alpha-Al; AM05; density of states within about 0.2 eV of the Fermi energy 0.389 states/eV per atom; mean Fermi velocity ⟨vF⟩ 14.75 10⁵ m/s; VRH shear modulus G 38.29 GPa; Young's modulus E in the Hill approximation 100.2 GPa; elastic modulus C11 128.6 GPa; elastic modulus C12 66.34 GPa; vs experimental value: shear modulus 26 GPa (bulk), Young's modulus 70 GPa (thin rod), C11 106.8 GPa (fcc, 298 K), C12 61.9 GPa
Hg₆S₂Se₃Te [No. 156], under biaxial strain of -2% in the (0001) plane; PET-OMAD-S+D3(BJ) (machine-learned potential); volume per atom 27 Å³ per atom
In3Ga2AlN6 [Cm]; HSE06@PBE; calculated band gap 1.5 eV
Ho [P63/mmc]; MS2; net spin moment 3.8 μB per atom; vs experimental value: saturation moment per atom 10.34 μB (low-temperature saturation magnetization)
ordered In₀.₄Al₀.₆As₀.₈Sb₀.₂ [No. 8], same cell size and shape as Ga₂Al₃As₄Sb; GGA-PBEsol; me* 0.08 mₑ
TiNbAl6 [C2/m]; revPBE; density of states within about 0.2 eV of the Fermi energy 0.327 states/eV per atom
Cd3ZnS2Se2 [Cmm2]; PBEsol+SOC; hole effective mass mh* harmonically averaged over directions 0.207 mₑ
AlGe₂TaO₆ [No. 225]; GGA-PBEsol (remark: doubtful); hole effective mass mh* harmonically averaged over directions 0.415 mₑ
CdAl [No. 166]; RPBE; volume per atom 21 Å³ per atom
tetrataenite (NiFe); GGA-PBE; lattice parameter along the a axis 2.516 Å; cell length c 3.573 Å; density ρ 8.410 g/cc; average distance from each atom to its closest neighbor 2.516 Å; vs experimental value: a = 2.533, c = 3.582 Å (diffraction); NiFe (tetrataenite, P4/mmm): density 8.275 g/cm³ (calculated from cell)
GaInSe3, sheet; r²SCAN; calculated band gap 0.4 eV
RbAgS [No. 139]; PW91; hole effective mass mh* harmonically averaged over directions 1.409 mₑ
Al₃P₂As [No. 9]; GGA-PBE (remark: doubtful); me* 0.32 mₑ
Co2NiSi6 [P-3m1], at 8 GPa; r²SCAN; density of states within about 0.2 eV of the Fermi energy 0.199 states/eV per atom
Ru₆GeSi₂ [No. 189]; GGA-PBE; volume per atom 14 Å³ per atom
NaSb [No. 123], under biaxial strain of +2% in the (001) plane; PET-OMat-S (machine-learned potential); E(ε) − E(0) 4.178 meV atom⁻¹; mean in-plane stress σ∥ (positive = tensile) 1.315 GPa
Mo4Se7S, sheet; GGA-PBE (remark: doubtful); ionization potential (IP) 5.4 eV
Ti₃VGe₄Si₄ [No. 44]; GGA-PBE; density of states within about 0.4 eV of the Fermi energy 0.689 states/eV per atom
Sr₂ZnN₂ [No. 139]; GGA-PBEsol (remark: without LO-TO splitting); highest phonon wavenumber at q = 0 (without LO–TO splitting) 661 cm^-1
Ag₂In [No. 38]; vdW-DF; enthalpy of formation 0.0 eV/atom
PbSi₅Ge₆ [No. 156]; GGA-PBE; volume per atom 24 Å³ per atom
BiSbTe3 [R3m]; rev-vdW-DF2; volume per atom 34 Å³ per atom
CsLiZnF₄ [No. 123], under an applied pressure of 2 GPa; r²SCAN; calculated minimum direct energy gap 6.134 eV
Nb₂Co₃Ag [No. 166], uniaxially strained by -1.5% along [1-100]; GGA-PBE; lattice parameter along the a axis 4.807 Å; cell length c 12.65 Å; density ρ 9.165 g/cc; average distance from each atom to its closest neighbor 2.553 Å; min. Nb–1NN distance 2.794 Å; longest Nb–X distance (X = first-shell neighbor) 3.109 Å
HgPbSTe [R3m]; DFT-LDA; volume per atom 26 Å³ per atom
In3Al4P5As2 [Cm], +3.6% shear strain between [001] and [010]; optB88-vdW (remark: doubtful); hole effective mass mh* harmonically averaged over directions 0.250 mₑ
WMo₂ReS₈ [No. 156], (0001) biaxial strain, ε∥ = +3.6%, ε⊥ = 0; PBE+D3(BJ); density of states within about 0.4 eV of the Fermi energy 0.245 states/eV per atom; spin polarization near EF 14.93 %; largest atomic spin magnetic moment 0.347 μB; E(ε) − E(0) 26.76 meV atom⁻¹; mean in-plane stress σ∥ (positive = tensile) 7.019 GPa
CaMoTe₂Cl [No. 119]; PET-OMat-S (machine-learned potential) (remark: doubtful: it relaxed to a cell whose proportions differ from the given one's by over 8%; without LO-TO splitting); highest phonon wavenumber at q = 0 (without LO–TO splitting) 226 cm^-1
PbCdCl₄ [No. 10]; rev-vdW-DF2; enthalpy of formation -1.2 eV/atom
rock-salt SnSb; GGA-PBE (remark: doubtful: the k-mesh, or the interpolation on it, may be too coarse); density of states within about 0.2 eV of the Fermi energy 0.471 states/eV per atom; mean Fermi velocity ⟨vF⟩ 13.08 10⁵ m/s
Ga₃B₃N₅As [No. 156]; rev-vdW-DF2; volume per atom 13 Å³ per atom
CoAg₃Cu₂Sn₆ [No. 164]; GGA-PBE; density of states within about 0.4 eV of the Fermi energy 0.455 states/eV per atom